Computed values

According to r²SCAN, RbPrO2 in R-3m has a volume of 19.3 Å³/atom. According to HSEsol, Cs$_{24}$Sn$_7$As$_2$Te$_{23}$ in P1, #1 has a computed band gap with spin-orbit coupling of 1.30 eV, a density of 4.64 g/cm³ and an energy above competing phases of 18 meV/atom. At the r²SCAN level, PbZnAlF$_7$ in C2/c, #15 shows a shear modulus of 26 GPa and a Young's modulus of 70 GPa. According to HSE06, on the structure from r2SCAN+U, ordered Ba$_{0.5}$Sr$_{0.5}$Ni$_2$V$_2$O$_8$ in I-4c2, #120 has an electronic permittivity in HSE06 of 4.22. According to r²SCAN, NbSi in I4$_1$/amd, #141 has a density of 6.54 g/cm³, an energy above competing phases of 43 meV/atom, a cohesive energy of 6.14 eV/atom and a states at Fermi level of 0.39 per eV per atom. According to r²SCAN, Ir$_3$PdSi$_2$ in P-4m2, #115 has a magnetic moment of 0.00 μB/atom. At the the study of doping limits (r2SCAN+rVV10, against HSE06's band edges) level, K$_2$GeTeS$_2$ in C2/m, #12 shows a n-type doping limit below the conduction-band bottom of 0.40 eV. At the PBEsol level, LuTiSi in P4/nmm shows a density of 7.37 g/cm³, an energy above competing phases of 1 meV/atom and a states at Fermi level of 0.82 per eV per atom. According to r²SCAN, KBaNb4WO9 in P4mm has a magnetic moment of 0.00 μB/atom. According to r²SCAN, the (201) surface of NaTaPd$_6$ in P4/mmm, #123 has a surface energy of 1.47 J/m2. According to r2SCAN+rVV10, Ge$_3$Se$_4$S in C2/m, #12 has a mean surface energy of the equilibrium shape of 0.17 J/m², a share of the equilibrium shape on its main form of face of 29 %, a flatness of the equilibrium shape of 1.47, an elongation of the equilibrium shape of 1.45 and a formation energy of a 5 nm particle of -0.129 eV per atom. According to r²SCAN, Li$_3$NbO$_4$ in P2/c, #13 has a computed band gap of 4.40 eV. At the r²SCAN level, LaSn$_2$Se$_2$I$_3$ in Cmcm, #63 shows a density of 5.40 g/cm³, an energy above competing phases of 14 meV/atom and a cohesive energy of 3.51 eV/atom. Measurements on AgAlO2 (R-3m) find a band gap of 3.2 eV (3-layer polytype, powder, diffuse reflectance). According to HSE06, 3R-AgAlO$_2$ has a computed band gap of 2.83 eV. At the r2SCAN+rVV10 level, the (118) surface of MgSi$_4$C$_3$N$_2$ in I-4m2, #119 shows a surface energy of 3.05 J/m2. At the r²SCAN level, La$_3$SbN in R-3m, #166 shows a volume of 26.3 Å³/atom. At the r2SCAN+rVV10 level, ReCl3 in R-3m shows a bulk modulus of 15 GPa. According to r²SCAN, the (10-13) surface of LiIrAsP in P6$_3$mc, #186 has a surface energy of 0.98 J/m2. At the r2SCAN+rVV10 level, CsNa$_2$As in Pmmn, #59 shows a volume of 33.1 Å³/atom. At the r2SCANh level, ScAl$_2$N$_3$ in P-3m1, #164 shows a volume of 9.2 Å³/atom. As measured, Mg2SnS4 (orthorhombic, Pnma) has a band gap of 2.05 eV (approximate). According to HSE06, Mg$_2$SnS$_4$ in Fd-3m, #227 has a computed least direct gap of 1.52 eV. At the r²SCAN level, Zn$_{15}$Hf$_{16}$GeO$_{48}$ in R3, #146 shows a computed band gap of 2.76 eV. At the r²SCAN level, the (201) surface of Zr$_4$C$_2$O in C2/m, #12 shows a work function of 3.42 eV. At the HSEsol level, ZnHfN$_2$ in P3m1, #156 shows a computed band gap of 3.32 eV. According to r²SCAN, Mg5CdO6 in C2/m has a magnetic moment of 0.00 μB/atom. According to r²SCAN, Tc2P in Pnma has a shear modulus of 163 GPa and a Young's modulus of 407 GPa. Experiment gives SrO (phase not stated) a smallest direct gap of 5.79 eV (2 K, at X). According to HSE06, SrO in P2$_1$/c, #14 has a computed least direct gap of 4.00 eV. At the r²SCAN level, Rh$_3$Sn$_2$Bi in P6/mmm, #191 shows a shear modulus of 72 GPa and a Young's modulus of 185 GPa. At the r²SCAN level, Rb$_2$SiBr$_4$ in P2$_1$/m, #11 shows a hole self-trapping energy of 1.30 eV and a depth of the self-trapped hole's level of 2.65 eV. At the HSE06 level, NaBaScWO6 in F-43m shows a computed band gap of 3.78 eV. According to r2SCAN+rVV10, Al$_2$Ge$_5$O$_{13}$ in P-1, #2 has a density of 5.73 g/cm³, an energy above competing phases of 28 meV/atom and a cohesive energy of 5.48 eV/atom. At the r²SCAN level, BiTe in R-3m, #166 (wavelength: 633, thickness: 10) shows a yellowness b* of -5, a chroma C* of 5, a share of sunlight that a flat surface absorbs of 41 %, a transmittance of daylight through a film 10 nm thick of 9 %, a width of the hyperbolic range of photon energy of 0.00 eV and a contrast of the reflectance between polarisations at 633 nm of 4 points.